Calculated properties

Crystal  Symmetry  Functional  Mean atomic volume [Å^3/atom]  measured
PdPtSbI  P3m1, no. 156  SevenNet-0 (machine-learned potential)  23  -
MoNb  P4/mmm, no. 123  PBE  17  -
Cs  Im-3m  PBE+D3(BJ)  116  volume 110.45 Å³/atom (5 K, diffraction)
PtCu3Sn4  P2/m, no. 10  LDA  18  -
WTeO6  P2_1, no. 4  PBEsol  13  -
CsNaPb2F6  R3  LAK  19  -
ordered Ta0.5Nb0.5Ge2  F222, no. 22  PET-MAD-S 1.6 (machine-learned potential)  16  -
Pd2AuIn  Fm-3m, no. 225  PET-OMat-S (machine-learned potential)  17  -